DD-RSH-CAM gives ZnGeO$_3$ ilmenite (on the lattice of ZnTiO3) a calculated minimum direct band gap of 5.531 eV.
DFT (r2SCAN) predicts that Ta5NbC4 (P4/m) (at 6 GPa) has a volume per atom of 11.8 A^3/atom.
DFT (r2SCAN) predicts that In$_2$AlP$_2$As (I-4m2) (-1.6% biaxial strain in the (001) plane) has an a of 4.047 angstrom, a c-axis length of 17.77 angstrom, a volumetric mass density of 4.488 g/cc, a ⟨d$_{NN}$⟩ of 2.478 angstrom, a shortest bond length from In to its first coordination sphere of 2.544 angstrom and a longest In–X distance (X = first-shell neighbor) of 2.593 angstrom.
DFT (PBEsol) gives Ba$_3$HfZrTiO$_9$ (P3m1) (+2% biaxial strain in the (0001) plane, other dimensions held) a calculated minimum direct band gap of 2.595 eV.
DFT (PBEsol) gives V$_3$Mo$_5$ (P4/mmm) (at 4 GPa) (remark: doubtful: the average over energy may be far from the value at the Fermi level itself, and can even change the other way) an electronic DOS in a window of about ±0.2 eV centered on the Fermi energy of 0.554 states/eV per atom.
optPBE-vdW gives ordered Zr$_{0.5}$Ti$_{0.5}$V$_2$Mo$_3$ (C2/m) a calculated electronic band gap of 0.00 eV.
DFT (PBEsol) gives RhGeO$_4$ (Cmmm) a volume per atom of 9.9 A^3/atom.
DFT (PBEsol) gives MgCu$_2$SiS$_4$ (Pmn2$_1$) (+0.5% biaxial strain in the (001) plane) a volume per atom of 18.4 A^3/atom. In experiments on unstrained MgCu2SiS4 (Pmn21), the volume is 18.83 Å³/atom (293 K, diffraction).
hybrid DFT (HSE06) gives AcAgOTe (P4/nmm) a volume per atom of 23.7 A^3/atom.
B1WC gives CdHfO$_3$ (R-3) (on the lattice of CaHfO3) a calculated electronic band gap of 4.21 eV.
DFT (PBEsol) gives Ba2MgSe2I2 (I4/mmm) an effective mass of electrons of 0.44 m_0.
DFT (r2SCAN) gives ordered GeS$_{0.5}$Se$_{0.25}$Te$_{0.25}$ (Cm) (remark: doubtful: it relaxed to a cell whose proportions differ from the given one's by over 8%) a low-frequency dielectric constant of 32.6.
GW (G0W0@r²SCAN) predicts that CaGaPO (P3m1) has a calculated electronic band gap of 3.11 eV.
r²SCAN+D3(BJ) predicts that Hf$_2$ZrSnSe$_8$ (P3m1) has an a of 3.779 angstrom, a c-axis length of 24.83 angstrom, a volumetric mass density of 6.482 g/cc, a ⟨d$_{NN}$⟩ of 2.683 angstrom, a shortest bond length from Sn to its first coordination sphere of 2.698 angstrom and a longest Sn–X distance (X = first-shell neighbor) of 2.698 angstrom.
DFT (r2SCAN) predicts that CsAgZnTe$_2$ (I-4m2) has an effective mass of electrons of 0.21 m_0.
OFR2 predicts that Na$_2$HOBr (P2$_1$/m) has an effective mass of electrons of 0.37 m_0.
DFT (r2SCAN) predicts that ordered Ba$_{0.5}$Sr$_{1.5}$MgAsP (Cm) has a relative permittivity ε$_r$ (electronic contribution, averaged over directions) of 7.366 and a mean long-wavelength refractive index of 2.714.
DFT (r2SCAN) gives Mg$_2$GaAl$_2$ (P2/m) a volume per atom of 18.4 A^3/atom.
PET-MAD-S 1.6 (machine-learned potential) gives TaNb$_3$V$_2$C$_3$ (P3m1) a compression modulus of 204 GPa.
DFT (PBEsol) predicts that BeCd$_2$Se$_3$ (P3m1) has a compression modulus of 56 GPa.
DFT (PBEsol) predicts that Mn3WV8 (P-4m2) has a compression modulus of 187 GPa.
vdW-DF2 predicts that ordered In$_{1.5}$Ga$_{0.5}$NAs (Amm2) has a calculated electronic band gap of 0.00 eV.
DFT (PBEsol) predicts that Ag$_2$CuZn (P4mm) (on the lattice of Ir2CuZn) has a ⟨d$_{NN}$⟩ of 2.549 angstrom and an average distance from the Ag site to its 12 nearest neighbors of 2.721 angstrom.
r²SCAN+rVV10 predicts that ordered SnSSe$_{0.5}$Te$_{0.5}$ (P3m1) has a lowest ω$_{opt}$(Γ) (< 0 if imaginary) of 22.82 cm^-1.
hybrid DFT (HSE06) predicts that ordered Rb$_{0.5}$K$_{0.5}$Se$_{0.5}$S$_{0.5}$ (P3m1) (on the lattice of CsKSeS) has a ⟨d$_{NN}$⟩ of 2.860 angstrom and an average distance from the Rb site to its 6 nearest neighbors of 3.679 angstrom.
DFT (r2SCAN) predicts that ordered In$_{0.4}$Ga$_{0.4}$Al$_{0.2}$N (I-4m2) (remark: without LO-TO splitting) has a highest Γ-point phonon frequency of 721 cm^-1.
hybrid DFT (HSE06) gives CaTlInBr$_4$ (Cm) an average distance d$_{avg}$ from In to the 8 nearest atoms of 3.548 angstrom.
vdW-DF3-opt1 gives SnSi7 (I-42m) a volume per atom of 21.8 A^3/atom.
DFT (r2SCAN) gives Al2Se3 (Imm2) a volume per atom of 25.4 A^3/atom. Measurements on Al2Se3 (Cc) find a volume of 24.63 Å³/atom (diffraction).
HISS gives BaAgGa$_3$ (Fmm2) a volume per atom of 23.1 A^3/atom.
DFT (LDA) predicts that SnGe$_6$C (P3m1) (+0.75% uniaxial strain along [0001]) has a volume per atom of 20.9 A^3/atom.
DFT (r2SCAN) predicts that K$_2$RbSc$_3$Se$_6$ (Cm) has a low-frequency dielectric constant of 13.6.